DFT results

Ge5SiN8 in R-3m, -1% biaxial strain in the (10-10) plane; HSE06@PBE; theoretical lowest direct bandgap: 3.418 eV
rock-salt KH; GW (G0W0 from PBE); theoretical lowest direct bandgap: 6.102 eV
TiSiC2 in R3m, +3.6% uniaxial strain along [0001]; optB88-vdW; theoretical lowest direct bandgap: 1.271 eV
HfSiO4 in P21/c; revPBE; theoretical lowest direct bandgap: 3.240 eV
ScB4Al3N8 in Pm; PBEsol; theoretical lowest direct bandgap: 2.274 eV
Cs2SnBr3I3 in Fmm2; HSE06@PBE; theoretical lowest direct bandgap: 1.333 eV; vs observed: Cs2SnBr3I3 (cubic, Fm-3m): band gap = 1.43 eV
InGaN2 in Cm, -1.5% uniaxial strain along [010]; HSE06@PBE; theoretical lowest direct bandgap: 1.306 eV; vs observed: In0.5Ga0.5N (alloy, wurtzite, P63mc): band gap = 1.75 eV (film, 295 K, optical absorption)
B2 RbI; r²SCANh; theoretical lowest direct bandgap: 5.123 eV; vs observed: RbI (Fm-3m): optical gap = 5.7 eV (lowest absorption peak)
Pb2ZrSnO6 in P4mm, +1% biaxial strain in the (110) plane; HSE06@PBE; theoretical lowest direct bandgap: 3.749 eV
Al2O3 in R3m; PBE+D4; theoretical lowest direct bandgap: 4.166 eV; vs observed: Al2O3 (sapphire, R-3c): band gap = 9.0 eV
ScAl3O6 in P-3m1, -3% biaxial strain in the (0001) plane; LDA; theoretical lowest direct bandgap: 4.505 eV
InGaSc2N4 in P3m1; HSE06; theoretical lowest direct bandgap: 2.326 eV
Cd2SeTe in R3m; r²SCAN+rVV10; theoretical lowest direct bandgap: 0.641 eV
InAl3As4 in P-43m, +0.75% uniaxial strain along [001]; PBE; theoretical lowest direct bandgap: 1.116 eV
Be2BVO6 in R3; HSE03; theoretical lowest direct bandgap: 4.260 eV
hexagonal GaN, +3% biaxial strain in the (0001) plane; HSE06@PBE; theoretical lowest direct bandgap: 2.480 eV; vs observed: unstrained GaN (P63mc): band gap = 3.4 eV (bulk)